First-principles data

With MACE-MPA-0 (machine-learned potential), we obtain for MgAlGaO₄ [Imma] a formation energy per atom of -2.70 eV/atom.

Calculations on ZrTi₇Si₈ [Amm2] with GGA-PBE (remark: doubtful: it includes the strain energy of another functional's geometry) yield a formation energy per atom of -0.52 eV/atom.

With PBE+D3(BJ), we obtain for In3Li5O4 [C2/m] (remark: doubtful: it includes the strain energy of another functional's geometry) a formation energy per atom of -1.22 eV/atom.

Calculations on SrSnO₃ [P6₃mc] with r2SCAN+rVV10 yield a formation energy per atom of -2.28 eV/atom.

With GGA-PBE, we obtain for Pb₂Zr₂SSe₅ [Amm2] a formation energy per atom of -0.91 eV/atom.

Calculations on SnGeTe2 [Fd-3m] with PET-OMAD-S (machine-learned potential) yield a formation energy per atom of -0.19 eV/atom.

Calculations on KAlH4 [I-4m2] with vdW-DF2 (remark: doubtful: it includes the strain energy of another functional's geometry) yield a formation energy per atom of -0.44 eV/atom. In experiments on KAlH4 (Pnma), the formation enthalpy is -166.6 kJ/mol.

With LAK, we obtain for TiW2MoS8 [Pmm2] (remark: doubtful: it includes the strain energy of another functional's geometry) a formation energy per atom of -0.94 eV/atom.

With GGA-PBE, we obtain for Zr2TiNiSi4 [Pm] a formation energy per atom of -0.62 eV/atom.

Calculations on TaVSe₅ [I4mm] with r²SCAN yield a formation energy per atom of -0.29 eV/atom.

Calculations on NbPI [P6̄m2] with GGA-PBE (remark: doubtful: it includes the strain energy of another functional's geometry) yield a formation energy per atom of -0.23 eV/atom.

With GGA-PBE, we obtain for TiCrO₂ [P3̄m1] a formation energy per atom of -1.67 eV/atom.